When Ge1 Mn2 Pd1 [P4/mmm] is calculated with HSE06, the lowest optical phonon at the zone centre (negative if imaginary) is 99.47 cm⁻¹. When Ag1 K1 O2 [C2/c] ((001)-plane biaxial strain: +1.5%) is calculated with r2SCAN (remark: without LO-TO splitting), the highest zone-center phonon is 595 cm-1. When BaNi4O8 [R-3m] is calculated with LDA, the volume is 13 Å³/atom. When Cr1 Cu2 S4 [I-42m] (P = 4 GPa) is calculated with HSE06, the computed smallest direct gap is 1.373 eV. We ran PET-OMat-S (machine-learned potential) on Cr1 O8 Sn2 Ti1 [Immm] (remark: without LO-TO splitting) and found that its highest zone-center phonon is 748 cm-1. When Ni1 Pd1 Si2 [P4/mmm] is calculated with r2SCAN, the resistivity times mean free path, ρλ (in the basal plane) is 10.36 10⁻¹⁶ Ω m² and the resistivity times mean free path, ρλ (along c) is 10.23 10⁻¹⁶ Ω m². We ran r2SCAN+SOC on ordered In₀.₇₅Al₀.₂₅P₀.₇₅As₀.₂₅ [Amm2] and found that its volume is 25 Å³/atom. When Mg1 Pb2 S4 Sn1 [P2/m] is calculated with PET-OMat-S (machine-learned potential), the lowest optical phonon at the zone centre (negative if imaginary) is 33.31 cm⁻¹. When Cd1 Mg1 Pd3 Si1 [R3m] is calculated with r2SCAN, the volume is 16 Å³/atom. When ordered MgSi₀.₅Ge₀.₅P₀.₅Sb₁.₅ [P1] is calculated with HSE06, the bulk modulus is 52 GPa. We ran PET-MAD-S 1.6 (machine-learned potential) on Pd1 Pt1 Zr2 [Cmmm] and found that its shear modulus (Hill average) is 35.78 GPa, its Young's modulus (Hill average) is 98.41 GPa, its Poisson's ratio (Hill average) is 0.375, its longitudinal speed of sound in a polycrystal is 4.064 km/s, its transverse speed of sound in a polycrystal is 1.815 km/s and its elastic Debye temperature is 230.5 K. When As2 Ga3 In3 P4 [P3m1] is calculated with r2SCAN, the volume is 24 Å³/atom. When CaCuB [P-6m2] is calculated with N12 (remark: doubtful: it relaxed to a cell whose proportions differ from the given one's by over 8%), the bulk modulus is 78 GPa. We ran MS-PBEl on N2 Te1 Zr2 [P6₃/mmc] ((0001)-plane biaxial strain: -2%) and found that its volume is 16 Å³/atom. When Ba2IrZnO6 [Fm-3m] (-2% biaxial strain in the (001) plane) is calculated with LDA (remark: not the ground state), the computed band gap is 0.0 eV. We ran PBEsol on SrPb2Bi [P4/mmm] and found that its bulk modulus is 43 GPa. We ran PET-OMat-S (machine-learned potential) on Ge3 N2 [R-3m] (remark: without LO-TO splitting) and found that its highest zone-center phonon is 518 cm-1. We ran r2SCAN+D3(BJ) on Y2InGaN4 [Amm2] and found that its static dielectric constant is 13. When Al1 Ga1 Se4 Sr1 [P4/nbm] is calculated with PET-OMat-S (machine-learned potential) (remark: without LO-TO splitting), the highest zone-center phonon is 384 cm-1. When Bi2S3 [P21/m] is calculated with HSE06 (remark: doubtful: it relaxed to a cell whose proportions differ from the given one's by over 8%), the volume is 30 Å³/atom. Experimentally, Bi2S3 (Pnma) has a volume of 24.91 Å³/atom (diffraction). We ran LDA on Al1 O6 Pb2 Ta1 [Fm-3m] ((001)-plane biaxial strain: -1%) and found that its energy relative to the unstrained cell is 2.704 meV/atom and its mean in-plane stress, positive in tension is -3.618 GPa. We ran PET-MAD-S 1.6 (machine-learned potential) on ordered In₀.₄Al₀.₆P₀.₂As₀.₈ [I-4m2] and found that its elastic constant C44 is 45.60 GPa, its Poisson's ratio (Hill average) is 0.274, its Vickers hardness (empirical estimate) is 5.275 GPa, its longitudinal speed of sound in a polycrystal is 5.072 km/s, its transverse speed of sound in a polycrystal is 2.832 km/s and its elastic Debye temperature is 323.4 K. When ordered In₀.₅Ga₀.₅P₀.₅Sb₀.₅ [Pmm2] is calculated with PBEsol+D3(BJ), the volume is 26 Å³/atom. We ran rSCAN on Ag4 La1 Y1 [F-43m] (remark: doubtful: it includes the strain energy of another functional's geometry) and found that its formation energy is -0.2 eV/atom. We ran MACE-MPA-0 (machine-learned potential) on Cd2 In1 K1 Se4 [I-42m] ((001)-plane biaxial strain: +3%) (remark: doubtful: it relaxed to a cell whose proportions differ from the given one's by over 8%; without LO-TO splitting) and found that its highest zone-center phonon is 199 cm-1. We ran LDA (VWN) on Ca1 La1 Ni1 [I4mm] and found that its density of states within about 0.2 eV of the Fermi level is 1.155 states/eV per atom. We ran PET-OMAD-S (machine-learned potential) on Au1 Ge1 Sc1 [F-43m] (uniaxial [111] strain of +0.8%) and found that its volume is 20 Å³/atom. In the lab, unstrained Au1 Ge1 Sc1 (P63mc) shows a volume of 18.34 Å³/atom (diffraction). We ran PBEsol on Ag1 Al1 S2 [P-4m2] and found that its volume is 21 Å³/atom. When Ag1 Al1 S2 (P3m1) is measured, the volume is 18.14 Å³/atom (diffraction). When Cu4 Ga1 Sc1 [Cmmm] is calculated with PBEsol, the formation energy is -0.3 eV/atom. When ordered Al₀.₅In₀.₅NbO₄ [Cm] is calculated with BEEF-vdW (remark: doubtful: it includes the strain energy of another functional's geometry), the formation energy is -2.5 eV/atom. We ran PBEsol on scrutinyite-type SnO₂ (biaxially strained by +2.4% in the (001) plane, cell otherwise fixed) (remark: doubtful) and found that its static dielectric constant is 14. When unstrained SnO2 (P42/mnm) is measured, the static permittivity is 9 (ceramic). When Ca1 S3 [Aea2] (same cell size and shape as SrS₃) is calculated with r2SCAN, the mean distance to the nearest neighbour is 2.297 Å and the mean distance from the Ca site to its 9 nearest neighbours is 3.164 Å.